First-principles data

InCo4Fe2Ge (#166) was studied in SevenNet-0 (machine-learned potential), where its C44 equals 33.87 GPa, its Hill-averaged Poisson ratio equals 0.403, its isotropic aggregate VP equals 5.468 km s⁻¹, its polycrystalline transverse sound velocity equals 2.205 km s⁻¹ and its Debye temperature from elastic constants equals 320.5 K. A two-dimensional (2D) nanosheet of ordered Sn0.75Ge0.25S2 (uniaxial ε = +3% along the shortest lattice translation) was studied in DFT-HSE06, where its electron affinity (EA) equals 5.35 eV. A two-dimensional (2D) nanosheet of ordered GaSe0.5S0.5 was studied in HSEsol (remark: doubtful), where its ionization potential equals 6.51 eV. Within rev-vdW-DF2, MoVSSe3 (#156) is found to have a formation energy of -0.78 eV per atom. Ga2B2N3As (Pmm2) (at 2 GPa) was studied in DFT (LDA), where its calculated smallest direct gap equals 0.759 eV. InCsOS (#25) was studied in DFT-PBE, where its volume per atom equals 27.9 Å^3/atom. MoSSe (#187) was studied in PBE+D3(BJ), where its lowest optical phonon frequency at Γ (imaginary shown as negative) equals 33.40 cm^-1. Within DFT-PBEsol, NiCuO2 (#123) (remark: doubtful) is found to have a volumetric mass density of 7.239 g/cc, an average nearest-neighbor distance of 2.067 Å, an a of 2.926 Å, a lattice constant c of 4.134 Å and a ⟨d⟩ from the Cu site to its 6 NNs of 2.068 Å. Nb5HfCN5 (#99) was studied in PET-OMat-S (machine-learned potential), where its volume per atom equals 11.3 Å^3/atom. Within DFT-PBEsol, Lu (P63/mmc) (remark: without LO-TO splitting) is found to have a highest Γ-point phonon frequency of 127 cm^-1. Within rVV10, Ge2Au2Te5 (#156) is found to have a N(E) within ~0.4 eV of EF of 0.547 states/eV per atom and an E_rel (reference: P-3m1 ordering, 29% unlike pairs) of 13.33 meV per atom. Within DFT-PBEsol, Al2Ba3Si2 (#71) (biaxially strained by +0.5% in the (001) plane) is found to have a N(E) within ~0.2 eV of EF of 0.517 states/eV per atom, an E(ε) − E(0) of 0.286 meV per atom and a mean in-plane stress (negative in compression) of 0.375 GPa. Within revPBE, SrSc2ZrO6 (R32) is found to have an electron effective mass of 0.73 m_0. Within PBE+D3, Sn2Ge3SiN8 (#5) (biaxially strained by +1.2% in the (001) plane) is found to have an electron effective mass of 0.17 m_0. ordered Al1.5Ga0.5S3 (#146) was studied in HSE06@PBE, where its calculated energy band gap equals 2.72 eV. Within LAK, Al3ScB2N6 (#156) (under 16 GPa pressure) is found to have a harmonic mean of the directional hole effective masses of 0.871 m_0. Within r2SCAN+D3(BJ), NbTaS2Se2 (#156) is found to have a volumetric mass density of 6.580 g/cc, an average nearest-neighbor distance of 2.522 Å, an a of 3.390 Å, a lattice constant c of 25.15 Å and a ⟨d⟩ from the Nb site to its 6 NNs of 2.509 Å. GeSi2O6 (#21) (uniaxially strained by +1% along [010]) was studied in DFT-PBEsol, where its a equals 5.137 Å, its lattice parameter b equals 9.135 Å, its lattice constant c equals 5.636 Å, its volumetric mass density equals 2.822 g/cc, its average nearest-neighbor distance equals 1.631 Å and its shortest Ge–neighbor distance in the first coordination shell equals 1.735 Å. NbTa2CN2 (#6) (biaxially strained by +1.5% in the (100) plane) was studied in DFT-PBE, where its a equals 5.200 Å, its lattice parameter b equals 2.979 Å, its lattice constant c equals 5.379 Å, its volumetric mass density equals 11.39 g/cc, its average nearest-neighbor distance equals 2.104 Å and its shortest N–neighbor distance in the first coordination shell equals 2.040 Å. Within DFT-PBEsol, ordered Ta0.5Nb0.5N (#6) (uniaxially strained by +1% along [100]) is found to have a N(E) within ~0.4 eV of EF of 0.133 states/eV per atom, an E(ε) − E(0) of 1.452 meV per atom and an applied uniaxial stress (σ > 0 for tension) of 4.289 GPa. Within DFT-r2SCAN, NiVHf2Si4 (#6) is found to have a formation energy of -0.43 eV per atom. TaBiSe4 (#65) was studied in DFT-r2SCAN, where its calculated energy band gap equals 0.00 eV. Within PET-OMat-S (machine-learned potential), L10 FeNi (#123) is found to have a volume per atom of 11.2 Å^3/atom. When FeNi (P4/mmm) is measured, the volume is 11.49 Å³/atom (diffraction). Within PET-MAD-S 1.6+D3(BJ) (machine-learned potential), BiSbS3 (#160) is found to have a formation energy of -0.41 eV per atom.